Task: estimate the HISS result for ordered Cd0.8Mg0.2Se0.8Te0.2 [Imm2].
Answer: volume per atom 29 Å3/atom

Task: estimate the PET-OMAD-S (machine-learned potential) result for In3NPAs [Imm2].
Answer: volume per atom 22 Å3/atom

Q: What does HSE06+D3 give for CTe2 [Pa-3]?
A: The volume per atom is 40 Å3/atom.

Q: What does PBEsol give for AuPd2In [P4/mmm]?
A: The volume per atom is 16 Å3/atom.

Q: What does LDA give for ordered Sc0.5Al0.5N [R3m] ((0001) plane strained biaxially by +1%)?
A: The volume per atom is 12 Å3/atom.

Q: What does rSCAN give for C54 RuAl2 ((001) plane strained biaxially by -1%)?
A: The volume per atom is 14 Å3/atom.

Q: What does HSE06 give for LaRh2Li4 [I4/mmm]?
A: The volume per atom is 16 Å3/atom.

Task: estimate the MS2 result for CuGa3As2Te2 [P-4m2].
Answer: volume per atom 25 Å3/atom

Q: What does PBEsol give for InGaNSb [P21/m]?
A: The volume per atom is 19 Å3/atom.

Q: What does PBEsol give for antifluorite Na2Se [Fm-3m]?
A: The volume per atom is 26 Å3/atom.
In the lab, it shows a volume of 26.31 Å³/atom (diffraction).

Task: estimate the r2SCAN+D3(BJ) result for MoSi5Sn6 [P3m1].
Answer: volume per atom 27 Å3/atom

Q: What does PET-OMAD-S (machine-learned potential) give for ordered CuHgScTe0.5S2.5 [P1]?
A: The volume per atom is 23 Å3/atom.

Task: estimate the r²SCAN result for CdIn2SiN4 [I-42m] (pressure: 15 GPa).
Answer: volume per atom 13 Å3/atom

Task: estimate the SCAN result for ordered InP0.6Sb0.4 [I-4m2].
Answer: volume per atom 29 Å3/atom

Task: estimate the rVV10 result for BiSbAs2 [R3m] (-1% [1-100] uniaxial strain).
Answer: volume per atom 30 Å3/atom

Task: estimate the PBEsol result for ZrCuSiAs-type LaZnAsO.
Answer: volume per atom 18 Å3/atom